Compound  Space group  Case  Method  Remark  Electron affinity [eV]  measured
Sn2Sb2Se5  Cm  (010) surface, 5.9 Å film  LDA  -  3.97  -
Zn3HgCdS5  R3m, rhombohedral  (11-20) surface, film 5.9 angstroms in thickness  PBEsol  -  4.06  -
alpha-GeSe  -  free-standing 2D crystal, 3-layer  PBE  -  3.61  GeSe (Pnma): electron affinity 4.27 eV (ionisation energy less the band gap)
Bi3AsSe6  Cm, monoclinic  free-standing 2D crystal, 2-layer  PBE+D3(BJ)  doubtful  5.11  -